Computed values

BaAg2As2 [P4/mmm, #123] | r²SCAN (remark: without LO-TO splitting) | highest phonon wavenumber at q = 0 (without LO–TO splitting): 154 cm⁻¹
Al5N2As3 [R3m, #160], on the lattice of Ga5N2As3 | r²SCAN+SOC | average DOS within approximately ±0.2 eV of the Fermi level: 0.052 states/eV per atom
Y2LuFeO [P4/mmm, #123], at 15 GPa | GGA-PBEsol | volume: 17.0 Å3/atom
MgPb2I6 [C2/m, #12], +3% uniaxial strain along [010] | PET-MAD-S 1.6+D3(BJ) (machine-learned potential) (remark: without LO-TO splitting) | highest phonon wavenumber at q = 0 (without LO–TO splitting): 212 cm⁻¹
MgHg5S3Se3 [P3m1, #156] | HSE | volume: 27.1 Å3/atom
BP [P-6m2] | GFN1-xTB (tight binding) (remark: doubtful: it relaxed to a cell whose proportions differ from the given one's by over 8%) | average DOS within approximately ±0.2 eV of the Fermi level: 0.421 states/eV per atom | average band velocity magnitude at EF: 10.12 10⁵ m/s | energy relative to zinc blende: 1162 meV per atom
ZrPd2Ga [Fm-3m, #225] | r²SCAN | computed energy band gap: 0.00 eV
Pb2In2O5 [P4/mmm, #123] | LDA | elastic modulus C44: 23.11 GPa
ZrPd2 [I4/mmm, #139], on the lattice of TiPd2 | GGA-PBEsol | average DOS within approximately ±0.2 eV of the Fermi level: 0.569 states/eV per atom
1T-HfTe2 [P-3m1, #164] | rev-vdW-DF2 | average DOS within approximately ±0.2 eV of the Fermi level: 0.212 states/eV per atom | average band velocity magnitude at EF: 3.928 10⁵ m/s
Ti4TaCo3 [P4/mmm, #123], -0.8% uniaxial strain along [110] | EAM (force field) | volume: 15.1 Å3/atom
NaAu2PSe4 [I222, #23], at 1.5 GPa | HISS | computed energy band gap: 2.05 eV
antiperovskite Ni3CuN | LAK | average DOS within approximately ±0.2 eV of the Fermi level: 0.974 states/eV per atom
SrCuH4 [I4/mcm] | SevenNet-l3i5 (machine-learned potential) | lowest zone-center optical phonon frequency (negative if imaginary): -373.6 cm⁻¹
LuZrRu2 [Fm-3m, #225] | PET-OMAD-S (machine-learned potential) | Hill-averaged shear modulus GH: 67.66 GPa | Young's modulus E in the Hill approximation: 177.9 GPa | highest phonon frequency at q = 0 for the cell used in the calculation: 179.9 cm⁻¹ | mixing energy relative to LuRu and ZrRu in the Pm-3m structure: -18.57 meV per atom | VRH Poisson's ratio: 0.315 | longitudinal sound velocity vl (polycrystalline): 4.704 km/s
IrTeCl [P3m1, #156] | r²SCAN0 | computed energy band gap: 3.06 eV
CaGa6 [P4/mmm, #123], on the lattice of SrGa6 | BLYP | average DOS within approximately ±0.2 eV of the Fermi level: 0.335 states/eV per atom
TaWRe2P4 [Fmm2] | r²SCAN+SOC | average DOS within approximately ±0.2 eV of the Fermi level: 0.442 states/eV per atom
NbTiGe [I4/mmm, #139] | vdW-DF2 | average DOS within approximately ±0.2 eV of the Fermi level: 0.673 states/eV per atom
InPS4 [I222, #23] | PET-OMat-S+D3(BJ) (machine-learned potential) | volume: 25.1 Å3/atom [experiment: InPS4 (I-4): volume 23.87 Å³/atom (diffraction)]
GeSiO4 [C2221, #20] | HSE06+BSE | Eb (lowest direct exciton): 1.354 eV | refractive index at λ = 589 nm from the Bethe–Salpeter equation: 1.661
BaLi2Se2 [I4/mmm] | GGA-PBEsol (remark: without LO-TO splitting) | highest phonon wavenumber at q = 0 (without LO–TO splitting): 391 cm⁻¹
SnTaNbS5O [Cm, #8] | GGA-PBEsol | computed energy band gap: 0.00 eV
argutite (GeO2), -2% uniaxial strain along [001] | PET-OMat-S (machine-learned potential) | volume: 9.7 Å3/atom [experiment: unstrained GeO2 (P42/mnm): volume 9.21 Å³/atom (diffraction)]